B1 silver monobromide, -1% isotropic strain within the (111) plane by GFN1-xTB (tight binding) => volume 25.0 Å3/atom; vs experimental value: unstrained AgBr (Fm-3m): volume 24.07 Å³/atom (diffraction)